DFT results

compound & symmetry & case & experiment & theory & result \\
\hline
ordered Ba0.8Sr0.2O & I4/m, No. 87 & - & - & MACE-MPA-0 (machine-learned potential) & softest optical mode frequency at q = 0 (negative if unstable) 42.42 cm⁻¹ \\
zircon-type yttrium orthovanadate & - & - & - & PBEsol & hole effective mass (harmonic mean over directions) 4.149 m0 \\
ordered Hf0.75Ti0.25Se2 & R-3m, No. 166 & at 1.5 GPa & - & vdW-DF2 & N(E) within ~0.4 eV of E_F 0.195 states/eV per atom \\
Cd1 Ce1 Cu2 & P63/mmc, No. 194 & - & - & MACE-MPA-0 (machine-learned potential) & incompressibility 62 GPa \\
Al3 Ni1 Pt1 Rh1 & I4/mmm, No. 139 & - & - & HSE06 & N(E) within ~0.4 eV of E_F 0.269 states/eV per atom \\
B2 cobalt monosilicide & - & spins ferromagnetic & - & PBEsol & N(E) within ~0.4 eV of E_F 0.690 states/eV per atom; spin polarisation in the vicinity of the Fermi level -37.54 %; highest spin magnetic moment among all atomic sites 0.521 μ_B \\
TiNi3 & Pmmn & - & TiNi3 (P63/mmc): formation enthalpy -169 kJ/mol (by direct synthesis calorimetry) & r2SCAN & formation energy -0.41 eV per atom \\
RbTaI6 & C2/m & - & - & HSE06+D3 & calculated minimum direct band gap 1.810 eV \\